Simulation summary

[r²SCAN] AlGd in Cmcm: volume = 23.9 Å3/atom
[r2SCAN+rVV10] tetragonal germanium disulphide in I-42d: volume = 23.3 Å3/atom [experiment: volume 22.88 Å³/atom (diffraction)]
[r²SCAN] InCa6AsO2 in Fm-3m: volume = 21.6 Å3/atom
[r²SCAN] Ni2TaScP2 in Pmn2_1: volume = 13.2 Å3/atom
[r2SCAN+rVV10] Ga4Zn3Tl2S12 in I-4: volume = 22.0 Å3/atom
[r²SCAN] DyBeSi in P63/mmc: volume = 17.4 Å3/atom
[optB86b-vdW] Al2Ga2SeS5 in P2/m: volume = 20.7 Å3/atom
[r²SCAN] RhPrGe3 in I4mm: volume = 19.6 Å3/atom
[r²SCAN] V2LaLiNa2O8 in P-3m1: volume = 12.7 Å3/atom
[PBE] Zn2Ir3La in P6/mmm: volume = 17.8 Å3/atom
[r²SCAN] Sr3SnS in Pnma: volume = 35.6 Å3/atom
[r²SCAN] Al4PtCaSi2 in R-3m: volume = 19.6 Å3/atom
[r²SCAN] SnCuRh in P6_3/mmc: volume = 15.2 Å3/atom
[r²SCAN] Cs2Li2GeO4 in P-1: volume = 16.7 Å3/atom [experiment: volume 16.72 Å³/atom (diffraction)]
[r2SCAN+rVV10] 2H-tungsten(IV) selenide: volume = 20.7 Å3/atom [experiment: volume 20.15 Å³/atom (diffraction)]
[r²SCAN] Ta4AsSe in P4mm: volume = 18.8 Å3/atom